First-principles data

Formula; Space group; System; Method; Remark; Average electron effective mass [m_e]; measured
GaP; -; (001) in-plane biaxial strain of -0.75%; r²SCAN; -; 0.31; GaP (F-43m): electron mass 0.25 m_e (n-type, cyclotron mass, B along [100], pulsed-field cyclotron resonance)
YScAlN3; P3m1, No. 156; -; LDA; doubtful: the gap is so narrow that the bands may be inverted; 0.27; -
B6P; R-3m, No. 166; (0001) in-plane biaxial strain of +2.4%; vdW-DF-C09; -; 0.37; -
Li3As; P6_3/mmc, No. 194; -; PBE+D3(BJ); -; 0.29; -
GaAl2P2As; P3m1, No. 156; -; PBEsol+D3(BJ); -; 0.32; -
zinc-blende CdSe; F-43m, No. 216; (111) in-plane biaxial strain of +0.8%; rSCAN; -; 0.09; CdSe (F-43m): electron mass 0.119 m_e (film, doped, 10.5 nm, 4.2 K, cyclotron resonance)
Cd4TeS3; Cm, No. 8; -; PBE+D3; -; 0.10; -
AlN; -; uniaxial strain ∥ [1-100]: +1.5%; PBEsol; -; 0.29; -
rock-salt PbSe; -; uniaxial strain ∥ [001]: +3%; SCAN; -; 0.15; unstrained PbSe (Fm-3m): electron mass 0.07 m_e (300 K)
Na2HgO2; I4/mmm; -; PBEsol; -; 0.65; -
MgZnSe2; P3m1, No. 156; -; LDA; -; 0.13; -
Al2InN3; P-3m1, No. 164; -; PBE; -; 0.36; -